Computed values

C15 Cr2Zr / revTPSS / single-crystal elastic constant C33: 267 GPa / single-crystal elastic constant C44: 62.6 GPa / single-crystal elastic constant C66: 62.6 GPa
almandine garnet Al2Fe3Si3O12 / B3LYP / single-crystal elastic constant C33: 288 GPa / single-crystal elastic constant C44: 85.0 GPa / single-crystal elastic constant C66: 85.0 GPa; vs observed: C44 94.4 GPa (almandine garnet, single crystal, 293 K, natural garnet)
ε-FeSi (P213) / DFT-r2SCAN / single-crystal elastic constant C33: 371 GPa / single-crystal elastic constant C44: 140 GPa / single-crystal elastic constant C66: 140 GPa; vs observed: C44 125.2 GPa (single crystal, 300 K)
1T-titanium diselenide / DFT-PBEsol / single-crystal elastic constant C33: 36.8 GPa / single-crystal elastic constant C44: 16.3 GPa / single-crystal elastic constant C66: 44.6 GPa; vs observed: C33 39 GPa (trigonal, single crystal, inelastic neutron scattering), C44 14.3 GPa, C66 39 GPa (trigonal, single crystal, inelastic neutron scattering)
skutterudite cobalt triarsenide / OFR2 / single-crystal elastic constant C33: 276 GPa / single-crystal elastic constant C44: 87.0 GPa / single-crystal elastic constant C66: 87.0 GPa
rutile-type manganese(II) fluoride / DFT-r2SCAN / single-crystal elastic constant C33: 168 GPa / single-crystal elastic constant C44: 27.9 GPa / single-crystal elastic constant C66: 72.4 GPa; vs observed: C33 162.8 GPa (rutile, single crystal, ultrasonic light diffraction), C44 30.9 GPa (rutile, single crystal, resonance frequency), C66 69.4 GPa (rutile, single crystal, resonance frequency)
wurtzite gallium nitride / DFT-HSE06 / single-crystal elastic constant C33: 401 GPa / single-crystal elastic constant C44: 100 GPa / single-crystal elastic constant C66: 117 GPa; vs observed: C33 398 GPa (single crystal, 300 K), C44 105 GPa (single crystal, 300 K), C66 123 GPa (give or take 10)
chalcopyrite ZnSnP2 (I-42d) / PBE0 / single-crystal elastic constant C33: 115 GPa / single-crystal elastic constant C44: 56.5 GPa / single-crystal elastic constant C66: 55.8 GPa
cubic V (vanadium) (Im-3m) / r2SCAN+rVV10 / single-crystal elastic constant C33: 286 GPa / single-crystal elastic constant C44: 17.5 GPa / single-crystal elastic constant C66: 17.5 GPa; vs observed: C44 42.6 GPa (cubic, single crystal, 293 K)
Cr (Im-3m) / optB86b-vdW / single-crystal elastic constant C33: 479 GPa / single-crystal elastic constant C44: 100 GPa / single-crystal elastic constant C66: 100 GPa; vs observed: C44 100.8 GPa (single crystal, 300 K)
cubic barium fluoride / DFT-PBEsol / single-crystal elastic constant C33: 96.0 GPa / single-crystal elastic constant C44: 26.1 GPa / single-crystal elastic constant C66: 26.1 GPa; vs observed: C44 25.35 GPa (cubic, single crystal, 298 K)
cubic KI (potassium iodide) (Fm-3m) / DFT-r2SCAN / single-crystal elastic constant C33: 30.4 GPa / single-crystal elastic constant C44: 3.9 GPa / single-crystal elastic constant C66: 3.9 GPa; vs observed: C44 3.69 GPa (rocksalt)